Experimentally, InSe (R3m) has a smallest direct gap of 1.35 eV (rhombohedral). Calculations on indium monoselenide (space group R3m) with HSE06@PBE yield a calculated lowest direct bandgap of 0.888 eV.
With LDA, we obtain for a neutral Si vacancy (site 2 of 6) in SiGe (space group P3m1) (48-atom cell) an average outward displacement of the defect's nearest neighbors of -0.184 Å and a maximum host-atom displacement Δr_max of 0.367 Å.
With LDA, we obtain for Sb2SeSTe (space group P2/m) (remark: doubtful: it includes the strain energy of another functional's geometry) an excess enthalpy over a mechanical mixture of R-3m Sb2Se2Te and R-3m Sb2S2Te of 0.615 meV/atom.
Calculations on Ge6SiC (space group P3m1) with r²SCAN yield a DOS within ~0.4 eV of EF of 0.084 states/eV per atom.
In experiments on GaAs (F-43m), the ionisation energy is 5.5 eV (photoemission threshold). Calculations on the (11-20) surface of wurtzite GaAs (space group P63mc) (6.0 Å film) with r²SCAN yield an IP of 5.57 eV.
With LDA, we obtain for ScTaO4 (space group Cmc21) a mean atomic volume of 12.2 Å³ per atom.
With rSCAN, we obtain for Li4BaP2 (space group I41/amd) a calculated widest gap in the density of states around EF of 1.471 eV and a calculated HOMO-LUMO energy gap ΔEHL of 1.471 eV.
Experiment gives Na2SO4 (Fddd) a volume of 12.67 Å³/atom (diffraction). Calculations on thenardite (Na2SO4) (space group Fddd) with LDA yield a mean atomic volume of 11.9 Å³ per atom.
Calculations on the (100) surface of W2FeB2 (space group Immm) (6.3 Å film) with GGA-PBE (remark: doubtful) yield a specific surface energy of 4.19 J m-2.
Calculations on PtSnS2Se2 (space group C2/m) with LDA (remark: doubtful: it includes the strain energy of another functional's geometry) yield a formation energy from the elements of -0.43 eV atom⁻¹.
Calculations on Cr4CdMgSe8 (space group F-43m) with r2SCAN0 yield a maximum local spin moment of 3.238 μB.
With GGA-PBE, we obtain for a (110) slab of Cu2HfSc (space group P4/mmm) (6.8 Å thick layer) a vacuum work function of 3.72 eV.
As measured, CdO (Fm-3m) has an optical gap of 2.1 eV (mostly optical data, may exceed electronic gap). Calculations on cadmium oxide (space group Fm-3m) with r2SCAN+rVV10 yield a calculated bandgap of 0.00 eV.
Calculations on a neutral In interstitial in ScIn3O6 (space group R3) (30-atom cell, from the pure elements) with GGA-PBE (remark: doubtful) yield a defect formation enthalpy ΔHf of 4.72 eV.
Calculations on a freestanding sheet of vanadium(III) chloride (space group R-3) (thickness 1 layer) with r2SCAN+rVV10 yield a maximum local spin moment of 1.863 μB.
Calculations on a neutral In-site vacancy in InAl3Sb4 (space group P-43m) (32-atom simulation cell, with respect to the elemental phases) with revPBE+D3 (remark: doubtful: it includes the strain energy of another functional's geometry) yield a defect formation enthalpy ΔHf of 2.11 eV.